crystal  space group  case  method  remark  result  expt.
Y₄Hf₂As₅P  Cm  ε_[010] = -2.4%, uniaxial  MACE-MPA-0 (machine-learned potential)  -  E(ε) − E(0) 5.374 meV per atom; uniaxial stress σ (positive in tension) -3.198 GPa  -
Ti₂TaCu  I4/mmm  -  PBEsol  -  heat of formation 0.01 eV atom⁻¹  -
MgHg₃Se₄  Pc  ε_[001] = -1%, uniaxial  PET-OMAD-S (machine-learned potential)  -  mean atomic volume 28.0 Å³ per atom  -
C₂₄H₁₆  P2₁  -  rVV10  without LO-TO splitting  ω_max(Γ) 3118 cm^-1  -
CaAsO₃  R3̄  -  PBEsol+D3(BJ)  -  electron effective mass 0.43 mₑ  -
Ti₂ZnN MAX phase  -  (0001)-plane biaxial strain: +2%, cell clamped out of plane  r²SCAN  -  electronic density of states near the Fermi level (within about 0.2 eV) 0.446 states/eV per atom; E(ε) − E(0) 11.85 meV per atom; average in-plane stress (tensile positive) 7.328 GPa  -
NbZrInC  P3̄m1  -  r²SCAN  -  mean atomic volume 17.1 Å³ per atom  -
Tm₂O₂Se (thulium oxyselenide)  P3̄m1  -  PBEsol+SOC  -  magnetic moment per atom 0.67 μB per atom  -
Cd₄SSe₂Te  P4̄m2  -  Stillinger-Weber (force field)  -  second-order elastic constant C44 33.56 GPa; Hill-averaged Poisson ratio 0.265; longitudinal sound speed in the polycrystalline material 3.986 km s⁻¹; polycrystalline shear wave velocity 2.253 km s⁻¹; θ_D from elastic constants 244.5 K  -
Mg₃HgZnS₅  R3m  +1.5% isotropic strain within the (112̄0) plane  PBEsol  -  theoretical direct gap E_g,dir 1.063 eV  -
Sn3PbO8  Pm  -  r²SCAN  doubtful: two programs disagree under PBEsol  theoretical direct gap E_g,dir 1.116 eV  -
Pb₂HfNbO₆  Fm3̄m  -  SevenNet-l3i5 (machine-learned potential)  -  mean atomic volume 14.1 Å³ per atom  -
ZnSc₂SnO₆  R3  -  rigid-ion Morse (force field)  -  bulk modulus B 174 GPa  -
In₂Cu₂BiSb  P4̄m2  at p = 2 GPa  LDA  -  mean atomic volume 21.3 Å³ per atom  -
CsRbCu₄Cl₄I₂  Pm  -  PET-MAD-S 1.6 (machine-learned potential)  -  mean atomic volume 28.1 Å³ per atom  -
Mo3Fe2  P4/mmm  -  PBEsol  -  heat of formation 0.17 eV atom⁻¹  -
InAl5As4Sb2  P3m1  -  PBEsol  -  Hill shear modulus 29.00 GPa; modulus of elasticity (Hill average) 75.00 GPa; second-order elastic constant C11 99.84 GPa; second-order elastic constant C12 43.21 GPa; second-order elastic constant C13 33.57 GPa; second-order elastic constant C33 123.5 GPa  -
Mn₄NiC₂As  P6̄m2  -  HISS  -  magnetic moment per atom 1.96 μB per atom  -
HfTiZr2O2  P1  at 4.5 GPa  mBEEF  -  theoretical electronic band gap 0.00 eV  -
Li₂Ga₂SiS₆  Cc  -  MACE-MPA-0+D3(BJ) (machine-learned potential)  -  mean atomic volume 20.0 Å³ per atom  -
FeNiB2  Amm2  -  r2SCAN+rVV10  -  electronic density of states near the Fermi level (within about 0.2 eV) 0.266 states/eV per atom; mean Fermi speed 4.600 10⁵ m/s; spin polarization P close to the Fermi level 16.31 %; max. atomic spin moment m_s 1.550 μ_B  -
Cu3N  Pm-3m  +5.4% shear strain between [001] and [110]  LDA  -  E(ε) − E(0) 2.259 meV per atom; shear stress σ_s 1.022 GPa  -
tetragonal tungsten monoboride  -  -0.5% isotropic strain within the (110) plane  PBEsol  -  mean atomic volume 10.2 Å³ per atom  unstrained WB (I41/amd): volume 10.27 Å³/atom (diffraction)
thortveitite-type cobalt pyrophosphate  -  collinear up-up-down state  PBEsol  -  max. atomic spin moment m_s 2.607 μ_B; relative energy vs. the run started with all spins parallel -4.538 meV per Co atom  -